crystal & symmetry & observed & method & remark & result \\
\hline
Mg2ZnSe2S & Cmc21 & - & hybrid DFT (HSE06) & - & n-type Fermi surface complexity factor N_v*K* from HSE06 1; minimum eigenvalue of the electron effective mass tensor at the HSE06 level 0.20 mₑ; largest principal electron effective mass (HSE06) 0.22 mₑ; minimum vertical separation between the two lowest conduction bands near the CBM (HSE06) 1.02 eV; assured electron Fermi-surface complexity factor N_v*K* at the HSE06 level 1; assured conduction-band density of states effective mass at the HSE06 level 0.21 mₑ \\
TcCoAl & I4mm & - & DFT (r2SCAN) & - & net spin moment 0.4 μ_B/atom \\
GaAs(110) covered by Ni3Se2(10-11) & - & - & r²SCAN+rVV10 & this method failed a lab check: work of separation & work of interfacial separation 0.626 J/m2 \\
hafnium tin oxide (Hf3SnO8) & P1, no. 1 & - & DFT (r2SCAN) & - & bulk elastic modulus 215 GPa \\
I4/mmm In(110) on I4/m Nb4N5(001) & - & - & r²SCAN+rVV10 & - & work of interfacial separation 0.925 J/m2; shortest film–substrate distance 3.10 Å; work function of In minus that of Nb4N5 1.11 eV \\
Pd2Si(10-10) covered by LiTl(110) & - & - & r²SCAN+rVV10 & - & work of interfacial separation 2.00 J/m2; shortest film–substrate distance 2.57 Å; work function of LiTl minus that of Pd2Si -1.08 eV \\
NaI(100)/Ge(100) stack & - & - & r²SCAN+rVV10 with HSE06 band edges & - & VBO (NaI − Ge) -2.86 eV; CBO (NaI − Ge) 0.935 eV \\
KSmS2(0001) contacted by Co2FeGa(111) & - & - & r²SCAN+rVV10 with HSE06 band edges & this method failed a lab check: a barrier's change between two metals on one substrate; 4f levels left out & n-type SBH 0.911 eV; p-type SBH 2.18 eV \\
cubic perovskite BaNbO3 & - & volume = 13.18 Å³/atom (diffraction) & DFT (r2SCAN) & - & V/N 14 Å³/atom \\
Au(100)/ML WSSe (Se side down) & - & - & r²SCAN+rVV10 & - & unrelaxed W_sep 0.666 J/m2; vertical distance between the monolayer and the surface 2.86 Å; contact work function 5.17 eV; vacuum level shift on adding the 2D layer -0.0157 eV \\
P63/mmc BaNiO3(11-20) on Fmmm Cs2P3(001) & - & - & r²SCAN+rVV10 & - & work of interfacial separation 0.514 J/m2; shortest film–substrate distance 2.85 Å; interfacial dipole 2.86 eV \\
ScSb(100) covered by YZn(110) & - & - & r²SCAN+rVV10 & - & work of interfacial separation 1.59 J/m2; shortest film–substrate distance 2.76 Å; work function of YZn minus that of ScSb -0.580 eV \\